Computed values

At the DFT-r2SCAN level, CoMn2Sb (Cmcm) shows a calculated bandgap energy of 0.00 eV.
According to DFT-HSE06, CdF3Rb (P4/mbm) has a calculated bandgap energy of 5.31 eV.
At the r2SCAN+rVV10 level, ordered In0.5Al0.5Sb (I-42d) shows a calculated bandgap energy of 1.09 eV.
According to DFT-HSE06, Br3OP (Pnma) has a calculated bandgap energy of 4.42 eV.
At the r2SCAN+rVV10 level, zincblende ILi shows a calculated bandgap energy of 4.96 eV. Measurements on ILi (Fm-3m) find an optical gap of 5.94 eV (lowest exciton peak).
At the DFT-PBEsol level, MgO4Pr2 (Cmce) (remark: 4f levels left out) shows a calculated bandgap energy of 3.28 eV.
According to HSEsol, ordered KTe0.5S1.5 (Cc) has a calculated bandgap energy of 3.31 eV.
At the DFT-HSE06 level, Cl6Cs2Po (Fm-3m) shows a calculated bandgap energy of 4.03 eV.
At the DFT-HSE06 level, ordered Ba0.5Sr0.5HgO2 (Pnnm) shows a calculated bandgap energy of 3.97 eV.
At the DFT-HSE06 level, CsLiO2Zn (I-4m2) shows a calculated bandgap energy of 4.15 eV.
According to r2SCAN+D4, Cl4O3 (P-1) has a calculated bandgap energy of 1.72 eV.
According to DFT-HSE06, Cu2K2S4Th (C2/m) has a calculated bandgap energy of 1.95 eV. Experiment gives Cu2K2S4Th (C2/m) a band gap of 2.17 eV (optical measurement).
According to HSE06 with spin-orbit coupling, HgIn2S4 (Fd-3m) has a calculated bandgap energy of 1.49 eV. When it is measured, the band gap is 2.0 eV (spinel, 300 K, direct, optical).
According to DFT-HSE06, PtAsP (P213) has a calculated bandgap energy of 1.12 eV.
At the HSE06+D3 level, Mg(SO3F)2·H2O (P2/c) shows a calculated bandgap energy of 7.85 eV.
According to DFT-HSE06, BLaO3 (Pnma) has a calculated bandgap energy of 6.68 eV.